Calculated properties

compound & symmetry & case & experiment & theory & remark & result \\
\hline
NaBa2NH2 & No. 164 & - & - & r2SCAN+rVV10 with independent particles and r2SCAN+rVV10's gap, where absorption reaches 1 per μm & by direct transitions alone, 0.16 eV above the indirect gap & photon energy at which absorption reaches 1 per μm 1.56 eV \\
Hf2ReSi2 & No. 127 & - & - & r2SCAN & - & net magnetic moment 0.00 μB per atom \\
CaGaSi & P-6m2 & - & - & anisotropic Eliashberg theory in PBEsol & - & superconducting temperature by anisotropic Eliashberg theory 7.3 K \\
TlRa2TaO6 & No. 225 & - & - & r2SCAN & - & mean electron effective mass 0.35 electron masses \\
CuHgSBr & Pmma & - & - & r2SCAN+D4 & - & holes' least distance to the next band, among the states near their edge 0.00 eV; hole mass in the lightest direction 0.42 mₑ; hole mass in the heaviest direction 12.8 mₑ; holes' distance to the next band at their edge 0.10 eV; limited density-of-states mass of the electrons 0.32 mₑ \\
Ba2PdO4 & No. 139 & - & - & r2SCAN, for the best-conducting or the mean polarisation & - & photon energy at which transitions between bands give an ε2 of 1 for the best-conducting or the mean polarisation 0.42 eV \\
ZrTiTlC & No. 164 & - & - & PBEsol & - & calculated band gap 0.00 eV \\
NaPa3O8 & C2/m & - & - & HSE06 & - & calculated least direct gap 4.84 eV \\
Cs3Pb2F7 & No. 15 & - & - & r2SCAN, of the electrons alone, at long wavelengths & - & refractive index 1.617; birefringence 0.020 \\
Li2ZnI4 & Pnma & - & - & r2SCAN+rVV10 & - & formation energy -1.07 eV per atom \\
BaPdSb3 & No. 221 & wavelength: 532, thickness: 10 & - & PBEsol, for the best-conducting or the mean polarisation & - & energy of the lowest plasmon for the best-conducting or the mean polarisation 8.92 eV \\
CaCO3 & R32 & - & CaCO3 (R-3c): Young's modulus 88.3 GPa (polycrystal, pressed powder compact, 8 um particles, extrapolated to zero porosity, beam bending); CaCO3 (calcite I, R-3c): bulk modulus 69.5 GPa (300 K, high-pressure powder XRD); CaCO3 (calcite, R-3c): shear modulus 32.8 GPa (aggregate average from elastic constants) & r2SCAN & - & bulk modulus 82 GPa; shear modulus 22 GPa; Young's modulus 62 GPa \\
LiGa2Al2 & No. 139 & - & - & r2SCAN & - & phonon-limited resistivity at 300 K along the best direction in r2SCAN 5.37 μΩ cm; ratio of the highest to the lowest resistivity by direction in r2SCAN 3.07; phonon-limited resistivity at 77 K by Ziman's formula in r2SCAN 1.07 μΩ cm; rise of the phonon-limited resistivity with temperature at 300 K in r2SCAN 0.37 % per K; Drude lifetime of the electrons at 300 K in r2SCAN 7.8 fs; plasma energy in r2SCAN 9.54 eV \\
Ti2O2N & P-3m1 & - & - & r2SCAN+rVV10 & the magnetic order is undecided & net magnetic moment 0.12 μB per atom \\
LuCrSe3 & No. 161 & - & - & r2SCAN+rVV10 & - & density 6.68 g/cm³; energy above competing phases 105 meV/atom; cohesive energy 4.65 eV/atom \\
NaIO3 & No. 161 & - & NaIO3 (orthorhombic, Pnma): density 4.277 g/cm³ (290.65 K) & r2SCAN & - & density 4.21 g/cm³; energy above competing phases 32 meV/atom; cohesive energy 3.10 eV/atom \\